compound, space group, case, method, remark, result, lab value
Fe2CoGa, F-43m, -, r²SCANh, -, spin magnetic moment μS on the iron atom 2.98 μ_B; spin magnetic moment μS on the cobalt atom 1.78 μ_B, -
LiI, Fm-3m, -, r²SCAN+rVV10, -, cohesive energy E_coh 2.90 eV/atom, cohesive energy = 536.62 kJ/mol (298 K)
LiIO3, P63, -, PBE, -, cell parameter a 5.535 Å; c-axis length 5.305 Å, "a = 5.48, c = 5.17 Å (E2_3)"
Tl2TeBr6, P4/mnc, geometry: r2SCAN-rVV10, B3LYP, -, calculated band gap Eg 3.0 eV, optical gap = 2.06 eV (optical)
RbClO3, R3m, -, rev-vdW-DF2, -, cell parameter a 6.054 Å; c-axis length 8.129 Å, "a = 6.089, c = 8.174 Å"
rocksalt NaBr, -, -, RPBE, -, highest zone-centre mode frequency (LO/TO splitting included) 185 cm⁻¹; ωLO(Γ) 185 cm⁻¹, zone-centre LO phonon = 201 cm⁻¹
FePS3, C2/m, -, vdW-DF2, in its own antiferromagnetic order, total magnetic moment per atom 0.0 Bohr magnetons per atom, -
BaV2O6·H2O, P212121, -, "vdW-DF2, Reuss's bound, as under hydrostatic pressure", -, B0 31 GPa, -
chalcopyrite LiGaTe2, -, -, BLYP, -, E_f -0.7 eV/atom, -
ZrNiSn half-Heusler, -, -, LDA, -, orientation-averaged shear modulus G 83.8 GPa; polycrystalline Young's modulus E 211 GPa; isotropic Poisson ratio ν 0.257; C11 276 GPa; C12 79.2 GPa; C13 79.2 GPa, "shear modulus = 85 GPa (half-Heusler, isotropic polycrystal, printed as c44, RUS), Young's modulus = 187.7 GPa (half-Heusler, polycrystal, hot-pressed, RUS), Poisson's ratio = 0.249 (half-Heusler, polycrystal, hot-pressed)"
orthorhombic ZnSiN2, Pna21, -, B3LYP, -, E_f -0.8 eV/atom, -
trirutile NiTa2O6, -, -, "r²SCAN+D4, with HSE06's ε∞", -, total (electronic + ionic) dielectric constant 29, "static permittivity = 25 (ceramic, at microwave frequency)"